Calculated properties

Rb3Nb(O2)4 (I-42m, no. 121); r2SCAN (remark: without LO-TO splitting); maximum zone-center phonon frequency (no LO-TO splitting) 910 1/cm; vs measured: highest zone-centre phonon = 838 cm⁻¹ (powder, Raman)
YAlSe3 (Cmc2_1, no. 36), at 600 K; r2SCAN+rVV10; median vg of heat-carrying phonons along the direction of lowest κ 1.1 km s⁻¹; τ_median of heat carriers along the axis of smallest κ 26 ps
Nd2Sn2O7 (Fd-3m, no. 227); r2SCAN; F_vib including zero-point energy at 50 K 62 meV atom⁻¹; F_vib including zero-point energy at 100 K 61 meV atom⁻¹; F_vib including zero-point energy at 200 K 51 meV atom⁻¹; F_vib including zero-point energy at 298 K 33 meV atom⁻¹; F_vib including zero-point energy at 600 K -57 meV atom⁻¹; F_vib including zero-point energy at 1000 K -233 meV atom⁻¹
BaCoN3 (C2/m); r2SCAN and HSE06; electronic dielectric constant 5.79; phonon contribution to the static permittivity 5.03; refractive index 2.41; linear birefringence 1.249; normal-incidence reflectance below the band gap 0.170; clamped-ion polarisability 13.8 Å³ per formula unit
BaCaMgSb2 (Cmc2_1, no. 36); r2SCAN+rVV10 and r2SCAN; Fröhlich polaron constant α of conduction electrons 0.817; polaronic binding energy of a conduction electron 16 meV; electron-polaron mass m_pol 0.36 m0; hole Fröhlich coupling constant 0.803; Eb (hole polaron) 16 meV; h⁺ polaron eff. mass 0.37 m0
Ba3Sr3As4P2 (P-62m), electrons; HSE06 + spin-orbit coupling; 300 K Seebeck coefficient when doped to 1e+18 carriers per cubic centimeter -405 μV/K; 300 K Seebeck coefficient when doped to 1e+19 carriers per cubic centimeter -216 μV/K; 300 K Seebeck coefficient when doped to 1e+20 carriers per cubic centimeter -79 μV/K; 300 K Seebeck coefficient when doped to 1e+21 carriers per cubic centimeter -28 μV/K
K2ZnSiSe4 (Fddd, no. 70), at 300 K; r2SCAN+rVV10; size of cubic forces relative to harmonic forces in per cent for classical thermal motion 21; percentage contribution of four-phonon processes to the scattering of heat-carrying phonons 22; coherence contribution to lattice thermal conductivity in percent 23
Ba2Ti6O13 (C2/m, no. 12); r2SCAN+U and HSE06; wavenumber of the most intense infrared band 562 1/cm; IR intensity of the most intense mode 3402 km/mol; infrared intensity sum 33730 km/mol; highest polar LO phonon frequency 899 1/cm
W3MoTe2Se6 (P-6m2, no. 187), conduction-band electrons; r2SCAN + spin-orbit coupling (remark: The undoped crystal's own electrons and holes change the coefficient by 10 μV/K or more up to 10¹⁹ per cm³ at 900 K, and the second set's often at heavier doping and lower temperature too. Those values hang on the gap, and on giving electrons and holes the same relaxation time. r2SCAN usually makes a gap too narrow. HSE06 gives these bands a gap of 1.08 eV); 300 K Seebeck coefficient when doped to 1e+18 carriers per cubic centimeter -588 μV/K; 300 K Seebeck coefficient when doped to 1e+19 carriers per cubic centimeter -392 μV/K; 300 K Seebeck coefficient when doped to 1e+20 carriers per cubic centimeter -209 μV/K; 300 K Seebeck coefficient when doped to 1e+21 carriers per cubic centimeter -59 μV/K
Ca2MgAs2 (Cmc2_1, no. 36); r2SCAN+rVV10; average self-force constant of Ca 73 N/m; average self-force constant of Mg 100 N/m; average self-force constant of As 102 N/m
CdGa4Sb4S (R3m, no. 160), p-type transport; r2SCAN + spin-orbit coupling (remark: The undoped crystal's own electrons and holes change the coefficient by 10 μV/K or more up to 10¹⁸ per cm³ at 600 K and up to 10¹⁹ at 900 K, and the second set's often at heavier doping and lower temperature too. Those values, of which some even have their sign reversed, hang on the gap, and on giving electrons and holes the same relaxation time. r2SCAN usually makes a gap too narrow. HSE06 gives these bands a gap of 0.55 eV); highest power factor normalised by the relaxation time at room temperature with a Seebeck coefficient of magnitude no less than 100 microvolts per K 2.3 ×10¹⁰ W/(m K² s); highest power factor normalised by the relaxation time at 600 K with a Seebeck coefficient of magnitude no less than 100 microvolts per K 4.1 ×10¹⁰ W/(m K² s); highest power factor normalised by the relaxation time at 900 K with a Seebeck coefficient of magnitude no less than 100 microvolts per K 15 ×10¹⁰ W/(m K² s)
double perovskite NaLa2TaO6, conduction-band electrons; r2SCAN + spin-orbit coupling; 300 K Seebeck coefficient when doped to 1e+18 carriers per cubic centimeter -682 μV/K; 300 K Seebeck coefficient when doped to 1e+19 carriers per cubic centimeter -484 μV/K; 300 K Seebeck coefficient when doped to 1e+20 carriers per cubic centimeter -291 μV/K; 300 K Seebeck coefficient when doped to 1e+21 carriers per cubic centimeter -120 μV/K